compound	symmetry	case	theory	remark	highest zone-center phonon frequency [cm⁻¹]	experiment
hcp Pt	P63/mmc	+3% biaxial strain in the (0001) plane	EAM (force field)	without LO-TO splitting	142	-
zinc-blende InAs	F-43m	-1% biaxial strain in the (001) plane	GFN1-xTB (tight binding)	without LO-TO splitting	232	unstrained InAs (F-43m): highest zone-centre phonon = 216.3 cm⁻¹ (Raman line scan)
tetragonal HZO	P$\bar{4}$m2	+1.6% biaxial strain in the (001) plane	DFT (PBEsol)	without LO-TO splitting	642	-
Sn3Si2GeO12	P2	at 2.5 GPa	r2SCAN meta-GGA	without LO-TO splitting	1041	-
SrSe	Fm-3m	on the lattice of CaSe	MS2	without LO-TO splitting	183	unstrained SrSe (Fm-3m): zone-centre TO phonon = 141 cm⁻¹
wurtzite InN	P63mc	-	DFT-LDA	without LO-TO splitting	577	InN (F-43m): highest zone-centre phonon = 457 cm⁻¹ (film, Raman scattering)
titanium disulfide	-	nanosheet	r2SCAN meta-GGA	without LO-TO splitting	392	-
orthorhombic VSi$_4$C$_5$	Imm2	-	MACE-MPA-0 (machine-learned potential)	without LO-TO splitting	764	-